Computed values

r2SCAN+rVV10 run on CsTl4I5 [Cmmm, orthorhombic] finished: energy of formation = -0.91 eV/atom
r2SCAN meta-GGA run on Li5MnN4 [P-4m2, tetragonal] finished: energy of formation = -0.56 eV/atom
DFT (PBE) run on SrPtIn2 [Cmcm, orthorhombic] finished: energy of formation = -0.67 eV/atom
DFT (PBEsol) run on ScUO4 [I41/amd, tetragonal] finished: energy of formation = -3.39 eV/atom
r2SCAN meta-GGA run on half-Heusler ThNiSn finished: energy of formation = -0.73 eV/atom
r2SCAN meta-GGA run on Mn2Cu [I4/mmm] finished: energy of formation = -0.12 eV/atom
r2SCAN meta-GGA run on VO(AsO4) [P4/n] finished: energy of formation = -1.85 eV/atom
HSE06 hybrid DFT run on Pb2Bi2O4Te [I4/mmm, tetragonal] finished: energy of formation = -0.92 eV/atom
DFT (PBE) run on Mn2O3(TeO3) [P31m, trigonal] finished: energy of formation = -1.43 eV/atom
r2SCAN+rVV10 run on ZnWO4 [P2/c, monoclinic] finished: energy of formation = -2.18 eV/atom; vs measured: formation enthalpy = -1231 kJ/mol, or -2.126 eV/atom (298 K, Kubaschewski's thermochemical tables)
r2SCAN meta-GGA run on YPt2In [P63/mmc, hexagonal] finished: energy of formation = -1.07 eV/atom
r2SCAN+rVV10 run on NiTiN2 [R-3m, rhombohedral] finished: energy of formation = -0.95 eV/atom
r2SCAN meta-GGA run on BPO4 [C2221, orthorhombic] finished: energy of formation = -2.46 eV/atom
r2SCAN meta-GGA run on Fe11Co3Rh2 [Pm-3m, cubic] finished: energy of formation = -0.14 eV/atom
r2SCAN meta-GGA run on CuSO4 [P-1, triclinic] finished: energy of formation = -1.21 eV/atom; vs measured: CuSO4 (orthorhombic, Pnma): formation enthalpy = -769.9 kJ/mol (298 K)
r2SCAN+rVV10 run on TlSbTe2 [R-3m, rhombohedral] finished: energy of formation = -0.24 eV/atom
r2SCAN meta-GGA run on SrZnSb2 [I4/mmm] finished: energy of formation = -0.68 eV/atom
r2SCAN+U run on Ca2MnGaO5 [Ima2, orthorhombic] finished: energy of formation = -2.69 eV/atom
DFT (PBEsol) run on Cs2NaMoF6 [Fm-3m] finished: energy of formation = -2.63 eV/atom
r2SCAN meta-GGA run on Os2Ir3Be4 [I4/mmm, tetragonal] finished: energy of formation = -0.45 eV/atom
r2SCAN+rVV10 run on Ba2PtAuBi6 [Fm-3m, cubic] finished: energy of formation = -0.24 eV/atom
r2SCAN meta-GGA run on Ni2MnAl [Fm-3m] finished: energy of formation = -0.50 eV/atom; vs measured: Ni2MnAl (alloy, Pm-3m): formation enthalpy = -128 kJ/mol (high-temperature direct reaction calorimetry)
r2SCAN+U+rVV10 run on Mn2Ge3O8 [R-3m, rhombohedral] finished: energy of formation = -1.97 eV/atom
r2SCAN meta-GGA run on LiYTiO4 [P4/nmm, tetragonal] finished: energy of formation = -3.32 eV/atom